{"formula": "Cu₂MnSiS₄", "sg": "No. 121", "xc": "r2SCAN meta-GGA", "elastic stiffness coefficient c33 [GPa]": 105.3, "elastic stiffness coefficient c44 [GPa]": 41.45, "largest local spin magnetic moment μ_spin [Bohr magnetons]": 4.334, "νH": 0.334, "polycrystalline P-wave velocity [km s⁻¹]": 5.709, "transverse sound velocity vt of the polycrystalline aggregate [km s⁻¹]": 2.852, "experiment": "Cu2MnSiS4 (Pmn21): ordered moment 4.1 μB (for Mn, 2 K, neutron powder diffraction)"}
{"formula": "Hf₂WSi₂", "sg": "No. 127", "xc": "DFT (PBEsol)", "elastic stiffness coefficient c33 [GPa]": 276.2, "elastic stiffness coefficient c44 [GPa]": 152.6, "νH": 0.228, "polycrystalline P-wave velocity [km s⁻¹]": 5.455, "transverse sound velocity vt of the polycrystalline aggregate [km s⁻¹]": 3.239, "Debye temperature from elastic constants [K]": 421.4}
{"formula": "Ta₄Mo₅", "sg": "No. 139", "xc": "DFT (PBEsol)", "elastic stiffness coefficient c33 [GPa]": 431.9, "elastic stiffness coefficient c44 [GPa]": 89.38, "νH": 0.320, "polycrystalline P-wave velocity [km s⁻¹]": 5.295, "transverse sound velocity vt of the polycrystalline aggregate [km s⁻¹]": 2.724, "Debye temperature from elastic constants [K]": 358.6}
{"formula": "SnPtS2Te2", "sg": "P3m1", "xc": "rVV10", "remark": "doubtful: it relaxed to a cell whose proportions differ from the given one's by over 8%", "elastic stiffness coefficient c33 [GPa]": 39.31, "elastic stiffness coefficient c44 [GPa]": 10.93, "νH": 0.362}
{"formula": "YRhAl₅", "sg": "No. 123", "xc": "HSE06 hybrid DFT", "elastic stiffness coefficient c33 [GPa]": 208.7, "elastic stiffness coefficient c44 [GPa]": 72.60, "νH": 0.217}
{"formula": "BaAlAs₂O₈", "sg": "No. 164", "xc": "DFT (PBEsol)", "elastic stiffness coefficient c33 [GPa]": 85.63, "elastic stiffness coefficient c44 [GPa]": 17.10, "highest Gamma-point phonon wavenumber of the calculated cell [cm-1]": 921.5, "νH": 0.326, "polycrystalline P-wave velocity [km s⁻¹]": 5.175, "transverse sound velocity vt of the polycrystalline aggregate [km s⁻¹]": 2.628}
{"formula": "CsRbI₂Cl₁₂", "sg": "No. 166", "xc": "AM05", "elastic stiffness coefficient c33 [GPa]": 25.26, "elastic stiffness coefficient c44 [GPa]": 1.78, "highest Gamma-point phonon wavenumber of the calculated cell [cm-1]": 277.3, "enthalpy of mixing ΔH_mix from the R3̄m end members CsICl₆ and RbICl₆ [meV atom⁻¹]": -0.164, "νH": 0.338, "polycrystalline P-wave velocity [km s⁻¹]": 1.875}
{"formula": "K₂MgSnS₄", "sg": "No. 121", "xc": "DFT (PBEsol)", "elastic stiffness coefficient c33 [GPa]": 91.30, "elastic stiffness coefficient c44 [GPa]": 10.93, "highest Gamma-point phonon wavenumber of the calculated cell [cm-1]": 364.3, "νH": 0.256, "polycrystalline P-wave velocity [km s⁻¹]": 3.977, "transverse sound velocity vt of the polycrystalline aggregate [km s⁻¹]": 2.278}
{"formula": "Y₅InAl₄", "sg": "No. 123", "xc": "DFT (PBEsol)", "elastic stiffness coefficient c33 [GPa]": 78.84, "elastic stiffness coefficient c44 [GPa]": 65.23, "νH": 0.293}
{"formula": "LaZrNi₄Ga₂", "sg": "No. 187", "xc": "DFT (PBEsol)", "elastic stiffness coefficient c33 [GPa]": 149.6, "elastic stiffness coefficient c44 [GPa]": 30.53, "νH": 0.352}
{"formula": "Sr₄Mg₃Al", "sg": "No. 123", "xc": "DFT (PBEsol)", "elastic stiffness coefficient c33 [GPa]": 32.12, "elastic stiffness coefficient c44 [GPa]": 24.32, "νH": 0.234, "polycrystalline P-wave velocity [km s⁻¹]": 3.967, "transverse sound velocity vt of the polycrystalline aggregate [km s⁻¹]": 2.338, "Debye temperature from elastic constants [K]": 239.1}
{"formula": "ZrPdSn", "sg": "P63/mmc", "xc": "DFT (PBEsol)", "elastic stiffness coefficient c33 [GPa]": 182.1, "elastic stiffness coefficient c44 [GPa]": 51.57, "νH": 0.318, "polycrystalline P-wave velocity [km s⁻¹]": 4.820, "transverse sound velocity vt of the polycrystalline aggregate [km s⁻¹]": 2.491, "Debye temperature from elastic constants [K]": 312.4}